InGa3N4 (R3m) (+2.25% shear strain between [1-100] and [11-20]) was studied in HSE06 hybrid DFT, where its min. optical phonon freq. at Γ (imag. as negative) equals 78.56 cm^-1.

LaGa<sub>2</sub> intermetallic (I4<sub>1</sub>/amd, tetragonal) was studied in HSE06 hybrid DFT, where its min. optical phonon freq. at Γ (imag. as negative) equals 60.96 cm^-1.

Within r2SCAN meta-GGA, anatase (TiO<sub>2</sub>) is found to have a min. optical phonon freq. at Γ (imag. as negative) of 137.6 cm^-1, a directionally averaged lattice thermal conductivity κ<sub>L</sub> at 300 K of 10.24 W/m-K and a phonon thermal conductivity along the c-axis at 300 K of 7.142 W/m-K. In the lab, TiO2 (I41/amd) shows a thermal conductivity of 4.3 W/(m K) (film, 345 nm, along c, 295 K, time-domain thermoreflectance). In the lab, TiO2 (anatase, I41/amd) shows a thermal conductivity of 5.7 W/(m K) (300 nm polycrystalline sputtered film, through-thickness, electrical conductivity below 3 S/m, pulsed light heating thermoreflectance).

β-Si<sub>3</sub>N<sub>4</sub> ([0001], [11-20] shear strain component = +2.25%) was studied in PET-OMAD-S (machine-learned potential), where its min. optical phonon freq. at Γ (imag. as negative) equals 170.3 cm^-1.